crystal & space group & system & theory & remark & result & measured \\
\hline
trigonal VMoW₂Te₈ & P3m1, trigonal & -0.75% biaxial strain in the (0001) plane & HSE06 & - & calculated energy gap 0.57 eV & - \\
monoclinic SnTi₂Ca₂O₈ & C2/m, monoclinic & +3% uniaxial strain along [001] & MACE-MPA-0+D3(BJ) (machine-learned potential) & - & V/N 13.1 Å³ per atom & - \\
triclinic Sr₄PSbICl & P1̄, triclinic & P-1 order & r2SCAN & doubtful & m_h* (harmonic average over directions) 0.899 mₑ & - \\
rhombohedral CdCu₃O₄ & R3̄m, rhombohedral & - & r2SCAN & - & calculated energy gap 0.00 eV & - \\
monoclinic Sc₂GeS₄ & C2/m, monoclinic & - & r2SCAN & - & V/N 21.6 Å³ per atom & - \\
C8H6N2O2S4 & P-1 & at 1.5 GPa & r2SCAN+rVV10 & - & V/N 11.1 Å³ per atom & C8H6N2O2S4 (P-1) at ambient pressure: volume = 12.81 Å³/atom (298 K, diffraction) \\
orthorhombic PdGeS & Pca2₁, orthorhombic & -0.75% biaxial strain in the (010) plane & r2SCAN & - & calculated energy gap 0.31 eV & - \\
orthorhombic CrGa₂TeO₈ & Cmmm, orthorhombic & -1.2% biaxial strain in the (001) plane & LAK & - & largest on-site spin moment 2.161 μ_B & - \\
orthorhombic GaAlPt₂NiTi & Pmm2, orthorhombic & Pmm2 order with 0% unlike pairs & MACE-MPA-0 (machine-learned potential) & - & E_f -0.68 eV atom⁻¹ & - \\
triclinic CaSrTeO₅ & P1, triclinic & - & HSE06 & - & V/N 15.8 Å³ per atom & - \\
trigonal VW₃S₆Se₂ & P3m1, trigonal & - & PBEsol & - & total magnetic moment per atom 0.07 μB per atom & - \\
tetragonal SnSi₃ & P4̄m2, tetragonal & on the lattice of GeSi3 & LDA & - & near-Fermi-level density of states (DOS, window half-width ≈ 0.2 eV) 0.055 states/eV per atom & - \\
tetragonal NiPt₃ & P4/mmm, tetragonal & -0.8% uniaxial strain along [001] & vdW-DF-C09 & - & near-Fermi-level density of states (DOS, window half-width ≈ 0.2 eV) 1.641 states/eV per atom; mean Fermi velocity ⟨v_F⟩ 3.125 10⁵ m/s; spin polarization near the Fermi level -16.27 %; largest on-site spin moment 0.603 μ_B & - \\
orthorhombic Co₄Zr₃Ge₄ & Immm, orthorhombic & - & SOGGA & - & near-Fermi-level density of states (DOS, window half-width ≈ 0.4 eV) 0.756 states/eV per atom & - \\
monoclinic SrBaO₄ & C2/m, monoclinic & at 4 GPa & r2SCAN & - & absorption edge at α = 10 μm⁻¹ 6.623 eV; 589 nm reflectivity 9.570 %; optical constant n at 589 nm 1.896; k at 589 nm 0.000; optical constant n at 193 nm 2.345; k at 193 nm 0.062 & - \\
triclinic Sn₆H₁₆O₄P₂ & P1̄, triclinic & - & HSE06+D3 & - & calculated minimum direct band gap 3.716 eV; m_h* (harmonic average over directions) 1.349 mₑ & - \\
triclinic Ru₂As₂TeSe & P1̄, triclinic & on the lattice of Fe2As2TeSe & MS-B86bl & - & calculated energy gap 1.05 eV & - \\
IrAl2 & Fm-3m & +2% uniaxial strain along [111], other dimensions held & WC & - & near-Fermi-level density of states (DOS, window half-width ≈ 0.2 eV) 0.424 states/eV per atom; mean Fermi velocity ⟨v_F⟩ 8.378 10⁵ m/s & - \\
trigonal NiMnCl₆ & P3̄1m, trigonal & - & r2SCAN+rVV10 & - & E_f -1.12 eV atom⁻¹ & - \\
rhombohedral SnAu₃Mg₄ & R3̄m, rhombohedral & - & MS-PBEl & - & V/N 18.8 Å³ per atom & - \\
rhombohedral RbCsBr₂Cl₄ & R3̄m, rhombohedral & - & PBEsol & - & elastic tensor component C13 4.31 GPa; elastic tensor component C33 34.78 GPa; elastic tensor component C44 5.05 GPa; ν_H 0.292; polycrystalline longitudinal elastic wave velocity v_l 2.447 km/s; shear sound speed (polycrystalline) 1.326 km/s & - \\
trigonal InScN₂ & P3m1, trigonal & -1.2% uniaxial strain along [0001] & PBEsol & - & average electron effective mass 0.18 mₑ & - \\
monoclinic PdCuLi₂K₂S₄ & Cm, monoclinic & - & r2SCAN+D3(BJ) & doubtful: it includes the strain energy of another functional's geometry & E_f -1.01 eV atom⁻¹ & - \\
orthorhombic Bi₂Tl₂Ca & Cmcm, orthorhombic & - & PBEsol & - & E_f -0.32 eV atom⁻¹ & - \\